Formula & Symmetry & Case & Theory & Remark & Volume [Å³/atom] & experiment \\
\hline
Ba4PbO5 & I4 & +1% biaxial strain in the (001) plane & PET-OMat-S (machine-learned potential) & - & 21.8 & - \\
rhombohedral Hg4ZnS2Te3 & R3m & - & PBEsol & - & 29.4 & - \\
orthorhombic BaInZnGa2 & F222 & - & r2SCAN & - & 23.7 & - \\
C15 TiCo2 & - & (110) biaxial strain, ε = +2% & PET-MAD-S 1.6 (machine-learned potential) & - & 12.1 & unstrained TiCo2 (Fd-3m): volume = 12.55 Å³/atom (diffraction) \\
trigonal RbMgSbI6 & P312 & under 4 GPa & r2SCAN & - & 37.6 & - \\
cubic Sr2ScAlO6 & Fm-3m & - & r2SCAN & - & 12.2 & - \\
TiRuCu4 & F-43m & - & r2SCAN & - & 12.5 & - \\
monoclinic BiSbAlS4Br & Cm & (001) biaxial strain, ε = -2.4% & rVV10 & - & 23.8 & - \\
NbWMo2 & P4/mmm & - & r2SCAN & - & 16.2 & - \\
cubic Zn2Si & Fm-3m & (001) biaxial strain, ε = -1% & LDA & - & 15.7 & - \\
orthorhombic Mo2BC & Amm2 & - & WC & - & 9.9 & - \\
monoclinic Ti4PAsBiSb & P2/m & (001) biaxial strain, ε = +1.5% & HSE06 & - & 19.1 & - \\
rhombohedral InCu2Sn4 & R-3m & - & HSE06 & - & 23.2 & - \\
monoclinic Cs3RbPb4Br12 & Pm & - & PBEsol & - & 36.2 & - \\
PdSnSeS2 & C2/m & - & optB88-vdW & - & 25.3 & - \\
rhombohedral ScIn2AlN4 & R3m & (0001) biaxial strain, ε = -1% & PBEsol & - & 11.0 & - \\
orthorhombic TaPt & Pmma & uniaxially strained by +2% along [001] & vdW-DF2 & - & 17.8 & - \\
HfPt2 & Fmmm & - & TM & - & 16.8 & - \\
tetragonal KMgBi & P4/nmm & under 4 GPa & PET-MAD-S 1.6 (machine-learned potential) & - & 29.2 & - \\
NaLi2MoF6 & R-3 & -1.5% uniaxial strain along [0001] & r2SCAN & - & 11.9 & - \\
orthorhombic VWMoSi6 & Fmm2 & - & HSE06 & - & 13.0 & - \\
ScCo2NiC & P4/mmm & - & HSE06 & - & 10.9 & - \\
ScZr4Cd & Cmmm & - & HSEsol & doubtful: it relaxed to a cell whose proportions differ from the given one's by over 8% & 22.5 & - \\
orthorhombic GaAl4N5 & Immm & under 6 GPa & r2SCAN & - & 8.3 & - \\
tetragonal WMoGa & I4mm & - & PBEsol & - & 15.1 & - \\
Cs3H2I & P-3m1 & - & MACE-MPA-0 (machine-learned potential) & - & 40.0 & - \\
zinc-blende ZnS & F-43m & - & PBEsol & - & 19.2 & volume = 20.51 Å³/atom (diffraction) \\
hexagonal GaP & P63/mmc & - & MS-B86bl & - & 16.8 & GaP (F-43m): volume = 20.24 Å³/atom (diffraction) \\
monoclinic AlGaSTe2 & Cc & - & PBEsol & - & 28.2 & - \\
tetragonal TaNbCo2Si2 & P-4m2 & (001) biaxial strain, ε = +1.5% & r2SCAN & - & 14.9 & - \\
cubic Fe & Fm-3m & - & vdW-DF2 & doubtful & 10.9 & volume = 11.58 Å³/atom (diffraction) \\
monoclinic Hg2Zn2Se3Te & Cm & - & r2SCAN & - & 27.4 & - \\